Simulation summary

Ni1 Sb4 U2 (P4̄m2)
functional: r2SCAN+rVV10
net magnetization: 0.00 Bohr magnetons per atom

Sr2Pd6Ge (C2/m), interstitial Cl
functional: r²SCAN
binding energy of a single interstitial Cl atom: 0.07 eV
partial atomic volume of a single added Cl atom: 28.4 Å^3
change in total magnetization of the cell upon insertion of one Cl atom: 0.00 μB

Ca1 O4 Ru1 (P1̄), (010) face
functional: r²SCAN
surface energy γ: 0.70 J/m²

C2 Hf1 Ta1 (R3̄m)
functional: r2SCAN, quasi-harmonic to first order
direction-averaged linear expansion coefficient αL(300 K) computed with the r2SCAN functional: 5.6 ppm/K
r²SCAN mean coefficient of linear thermal expansion (CLTE) between 300 and 1000 K: 6.7 ppm/K
r2SCAN-calculated mean Grüneisen constant at 300 K: 1.82
r2SCAN thermal pressure coefficient at 300 K: 4.84 MPa/K
measured: C2 Hf1 Ta1 (alloy, Fm-3m): linear thermal expansion coefficient 7.41 10⁻⁶/K (95.7% dense, 298 to 2273 K)

O4 Sn1 Ti1 (P4̄2₁m)
functional: r²SCAN
computed band gap: 2.23 eV

RbKCO3 (C2/c)
functional: QSGW
computed band gap: 9.00 eV

Gd1 Li3 Sb2 (P3̄m1), (0001) face
functional: r²SCAN
surface energy γ: 0.50 J/m²

Ca1 Ga4 Pt1 (Cmcm)
functional: r2SCAN+rVV10
density ρ: 7.82 g cm⁻³
energy relative to competing phases: 41 meV/atom
cohesive energy: 4.03 eV atom⁻¹
density of states at the Fermi level: 0.27 per eV per atom